Simulation summary

PBE+U predicts that VTlO<sub>3</sub> (Pbcm, orthorhombic) has a unit-cell parameter a of 5.595 angstrom, a lattice constant b of 11.11 angstrom and a c of 5.833 angstrom. Experimentally, VTlO3 (Pbcm) has a = 5.16, b = 11.22, c = 5.73 Å (X-ray diffraction, on the paper's own axes).